Crystal & Symmetry & System & Functional & Mean atomic volume [Å³/atom] & experiment \\
\hline
SrW2O7 & P-1 & - & r2SCAN meta-GGA & 14.5 & - \\
Ga3Br5 & C2/m & - & r²SCAN+rVV10 & 31.7 & - \\
Ba5Pb2Te4 & R-3m & - & r2SCAN meta-GGA & 42.3 & - \\
Co3Pd & P6_3/mmc & - & r2SCAN meta-GGA & 11.9 & - \\
Zr3C & Pnma & - & r2SCAN meta-GGA & 19.1 & - \\
ErCoGe & P6_3mc & - & r2SCAN meta-GGA & 17.9 & - \\
Zn5N3 & R-3m & - & r²SCAN+rVV10 & 13.0 & - \\
GaMoO4 & I4_1/a & - & r2SCAN meta-GGA & 9.7 & - \\
NaYV2O6 & Pmn21 & - & r2SCAN meta-GGA & 10.5 & - \\
ordered Ga0.5Al0.5P & P-4m2 & - & r2SCAN meta-GGA & 20.4 & - \\
FeCoSi2 & P2_1 & - & r2SCAN meta-GGA & 10.7 & - \\
Mo11Si5 & I422 & NM calculation & r2SCAN meta-GGA & 14.7 & - \\
Ag2MgO2 & Ibam & - & r2SCAN meta-GGA & 17.5 & - \\
SrAl3Ge2 & R-3m & - & r2SCAN meta-GGA & 22.6 & - \\
Li2S & P-3m1 & - & r2SCAN meta-GGA & 14.2 & Li2S (Fm-3m): volume = 15.62 Å³/atom (diffraction) \\
Mo9Ge & P4/m & - & r2SCAN meta-GGA & 16.2 & - \\
Cs2AgW(SH)S4 & Pmm2 & - & HSE06 hybrid DFT & 34.7 & - \\
LaCuO3 & Pnma & - & r²SCAN+U & 11.6 & LaCuO3 (P4/mmm): volume = 11.59 Å³/atom (diffraction) \\
Ti6Mn6Co3Ga2Si & P-3m1 & - & r2SCAN meta-GGA & 13.7 & - \\
TaMo2C2 & P-3m1 & - & r2SCAN meta-GGA & 11.9 & - \\
Li2TaO3 & Pc & - & r2SCAN meta-GGA & 9.3 & - \\
RuBi3 & Pnma & - & r²SCAN+rVV10 & 27.3 & - \\
Ba2FeCrO5 & Cm & - & r²SCAN+U & 15.6 & - \\
ZnSnP2 & Pna21 & - & r2SCAN meta-GGA & 22.6 & - \\
TiIr2O7 & Cmmm & - & r²SCAN+rVV10 & 12.4 & - \\
NaLi2Ti3H3F18 & P1 & - & r2SCAN meta-GGA & 12.5 & - \\
BaPbCr2O5 & P2_1 & - & r²SCAN+U & 15.3 & - \\
SrC3 & R-3m & - & r²SCAN+rVV10 & 17.6 & - \\
TiSeF8 & P2_1/c & - & r²SCAN+rVV10 & 12.9 & - \\
GdIn2O4 & C2/m & - & r2SCAN meta-GGA & 14.2 & - \\
Fe2Ni3Zn & Cmmm & - & r2SCAN meta-GGA & 11.5 & - \\
Y2Si5 & C2/m & - & r2SCAN meta-GGA & 21.0 & - \\